{"compound": "LaGa2", "space_group": "P6/mmm", "measured": "volume 23.72 Å³/atom (293 K, diffraction)", "method": "DFT (LDA)", "volume [Å³ per atom]": 22.6}
{"compound": "Pt2Au3", "space_group": "I4/mmm", "method": "OFR2", "volume [Å³ per atom]": 16.3}
{"compound": "Bi2AlS4I", "space_group": "C2/m", "system": "(001)-plane biaxial strain: +1%", "method": "DFT (PBEsol)", "volume [Å³ per atom]": 25.7}
{"compound": "MgZrTe2", "space_group": "P63/mmc", "method": "PET-OMAD-S (machine-learned potential)", "volume [Å³ per atom]": 24.4}
{"compound": "MnGe4S5", "space_group": "I4", "system": "alternating spin-up and spin-down (110) planes", "method": "DFT (PBEsol)", "volume [Å³ per atom]": 18.6}
{"compound": "magnesium metasilicate post-perovskite", "space_group": "Cmcm", "system": "(001)-plane biaxial strain: -3%", "measured": "unstrained MgSiO3 (Pbca): volume 10.41 Å³/atom (diffraction)", "method": "rigid-ion Morse (force field)", "volume [Å³ per atom]": 8.4}
{"compound": "Cs2SnPbSe6", "space_group": "P1", "system": "-2% biaxial strain in the (001) plane", "method": "DFT (r2SCAN)", "volume [Å³ per atom]": 36.2}
{"compound": "RbAgSiH6", "space_group": "P312", "method": "DFT (LDA)", "volume [Å³ per atom]": 12.9}